First-principles data

With r²SCAN+D3, we obtain for ScRh3 (space group Pm-3m) an atomic volume of 14.6 Å3/atom. Measurements on it find a volume of 14.93 Å³/atom (diffraction).
With r²SCAN with independent particles and HSE06's gap, where absorption reaches 1 per μm, we obtain for Dy4GaSbS9 (space group Aea2) (on the r2SCAN structure) (remark: 4f levels left out) a computed optical energy gap of 3.20 eV. In experiments on Dy4GaSbS9 (Aea2), the band gap is 2.58 eV (orthorhombic).
With BLYP, we obtain for wurtzite beryllium oxide a heat of formation of -2.96 eV/atom. In experiments on it, the formation enthalpy is -142 kcal/mol.
Calculations on corundum-type chromia with PBEsol+U (remark: on the crystal relaxed again in that, with a U of 2.8 eV on Cr) yield a low-frequency dielectric constant of 11.2. In the lab, it shows a static permittivity of 11.9.
With r2SCAN meta-GGA, we obtain for Cs1 Gd1 Hg1 Se3 (space group Cmcm, no. 63) a computed E_gap of 1.87 eV. In experiments on Cs1 Gd1 Hg1 Se3 (Cmcm), the band gap is 2.54 eV (orthorhombic, single crystal, (010) face).
Calculations on C15 NdIr2 with MS2 yield an atomic volume of 18.1 Å3/atom. In the lab, it shows a volume of 18.33 Å³/atom (diffraction).
Calculations on ZnSnSb2 (space group I-42d) with DFT-LDA yield a heat of formation of -0.01 eV/atom.
With HSE06+D3, we obtain for BaHo2ZnO5 (space group Pnma) a heat of formation of -3.14 eV/atom.
Calculations on Na2Ga2GeS6 (space group Fdd2) with HSEsol yield a lattice parameter a of 12.485 Å, a cell parameter along the b axis of 22.431 Å and a unit-cell parameter c of 7.303 Å. Experiment gives it a = 12.405, b = 22.73, c = 7.274 Å (293 K, diffraction, on the paper's own axes).
Calculations on Al1 Be1 H1 O5 Si1 (space group P21/c, no. 14) with revPBE+D3 yield a heat of formation of -2.49 eV/atom. In the lab, it shows a formation enthalpy of -2533 kJ/mol (euclase, 298 K).
Calculations on FeSi2 (space group Cmce) with BLYP yield a computed E_gap of 0.45 eV. As measured, FeSi2 (Cmce) has a band gap of 0.86 eV (β, quasidirect).
Calculations on Ag2 Ge1 In2 Se6 (space group Cc, no. 9) (after r2SCAN+rVV10 structural relaxation) with B3LYP yield a computed E_gap of 1.64 eV. In the lab, it shows a band gap of 1.62 eV (100 K, optical absorption edge).